## SrC$_{2}$N$_{2}$S$_{2}$ (C2/c)
SevenNet-l3i5 (machine-learned potential) results
energy of formation: -0.5 eV per atom

## La3Pt3Sb4 (I-43d)
PBEsol+SOC results
remark: doubtful: it includes the strain energy of another functional's geometry
energy of formation: -1.1 eV per atom

## Pb$_{2}$SSe (P4/nmm)
PBEsol results
remark: doubtful: it includes the strain energy of another functional's geometry
energy of formation: -0.5 eV per atom

## HfZrO$_{4}$ (C2/m)
r2SCAN results
energy of formation: -3.8 eV per atom

## wurtzite GaN (P6$_{3}$mc)
r2SCAN results
energy of formation: -0.6 eV per atom
measured: formation enthalpy -160 kJ/mol

## TaNb$_{4}$N$_{5}$ (C2/m)
r2SCAN results
remark: doubtful: it includes the strain energy of another functional's geometry
energy of formation: -1.2 eV per atom

## SnGe$_{3}$O$_{8}$ (R$\bar{3}$)
PBEsol results
energy of formation: -1.6 eV per atom

## B$_{4}$N$_{3}$P (Imm2)
LDA results
energy of formation: -0.7 eV per atom

## cubic perovskite BaZrO$_{3}$
PBEsol results
energy of formation: -3.4 eV per atom
measured: formation enthalpy -1780 kJ/mol, or -3.689 eV/atom (298 K, Barin's thermochemical tables)

## TiTaVSi$_{6}$ (P2)
r2SCAN results
energy of formation: -0.5 eV per atom

## Ag$_{8}$S (Immm), starting from the Immm structure
MACE-MPA-0 (machine-learned potential) results
energy of formation: 0.1 eV per atom

## SbP$_{5}$As$_{6}$ (Cm)
r2SCAN results
remark: doubtful: it includes the strain energy of another functional's geometry
energy of formation: 0.1 eV per atom

## ScAlO$_{3}$ (R3)
PBEsol results
energy of formation: -3.3 eV per atom

## Li$_{2}$Sb (P4/nmm)
PET-OMat-S (machine-learned potential) results
energy of formation: -0.5 eV per atom

## alpha-GeS
PET-OMAD-S (machine-learned potential) results
remark: doubtful: it includes the strain energy of another functional's geometry
energy of formation: -0.3 eV per atom
measured: formation enthalpy -69 kJ/mol, or -0.358 eV/atom (orthorhombic)

## Sc4In3N7 (R-3m), R-3m order with 43% unlike pairs
PET-MAD-S 1.6 (machine-learned potential) results
energy of formation: -1.2 eV per atom